formula	space group	case	functional	result	observed
Ir2Zn2B	Amm2	-	r2SCAN	ρ 14.03 g/cm^3; energy relative to competing phases 127 meV/atom; cohesive energy Ec 4.86 eV atom⁻¹; electronic DOS g(EF) 0.21 per eV per atom	-
Mo2As3	C2/m	-	r2SCAN	average volume per atom 17.4 A^3/atom	-
MgCl2	P4_2/nmc	-	r2SCAN+rVV10	average volume per atom 25.6 A^3/atom	MgCl2 (P-3m1): volume = 22.68 Å³/atom (diffraction)
Sr3P6O6N8	P-3	-	an estimate of Eu²⁺'s light (r2SCAN+U ΔSCF and a learned potential's force constants, scaled to measurement)	estimated Eu²⁺ 5d–4f emission energy 2.44 eV	-
Ruddlesden-Popper Cs2CdCl4	-	-	HSE06	calculated band-gap energy 4.55 eV	Cs2CdCl4 (Ruddlesden-Popper n=1, I4/mmm): optical gap = 4.91 eV (nanostructure, 11 nm, diffuse reflectance UV-vis)
NbSiAs(001) surface	P4/nmm	-	learned potential, on a structure that it relaxed and DFT didn't	adsorption energy of atomic hydrogen with the structure optimized and evaluated by a machine-learning potential 0.03 eV; adsorption energy E_ads of CH3 (structure optimized and energy computed with a machine-learning interatomic potential) 0.40 eV; difference in adsorption energies (H minus CH3) from geometry optimisation with a machine-learned force field -0.37 eV	-
Mg(BF4)2	R-3	-	a hybrid's calculation of manganese's light (HSE06 ΔSCF on r2SCAN+U's structure, scaled to measurement)	Mn²⁺ photoluminescence (PL) energy 2.32 eV	-
rhombohedral LaOF(0001) surface	-	-	r2SCAN+rVV10	IP 6.09 eV	-
dhcp La	P6_3/mmc	-	PBE	ρ 6.22 g/cm^3; energy relative to competing phases 0 meV/atom; cohesive energy Ec 4.23 eV atom⁻¹; electronic DOS g(EF) 1.80 per eV per atom	density = 6.17 g/cm³ (hexagonal close-packed, 293 K), cohesive energy = 431 kJ/mol, or 4.47 eV per atom (atomisation enthalpy)
2H-GaS	-	-	optB86b-vdW	net spin moment 0.00 μB/atom	-
trirutile-type Li2GeF6	-	-	HSE06	calculated band-gap energy 8.81 eV	-
tetragonal LaVO4	I41/amd	-	PET-OMat, on slabs that it relaxed and DFT didn't	mean surface energy γ of the equilibrium morphology, with slab geometries optimised by an ML potential alone 0.52 J/m^2; A_hkl/A_total of the dominant {hkl} form in the Wulff construction (MLIP-only slab relaxation) 68 %; Wulff shape flatness (slabs relaxed with an MLIP only) 1; equilibrium crystal shape (ECS) elongation from MLIP-only slab relaxations 1.85; Wulff shape sphericity from slabs relaxed only with a machine-learned potential 0.83	-
Ca4SbI5	C2/m	nonmagnetic calculation	r2SCAN+rVV10	average volume per atom 37.8 A^3/atom	-
Hf2ReAu(331) surface	Fm-3m	-	r2SCAN+rVV10	workfunction 4.16 eV	-
BiWO4Cl	P4/nmm	-	HSE06+D3	E_f -1.68 eV atom⁻¹	-
Y2Pd2Cd	P4/mbm	-	r2SCAN	average volume per atom 21.9 A^3/atom	-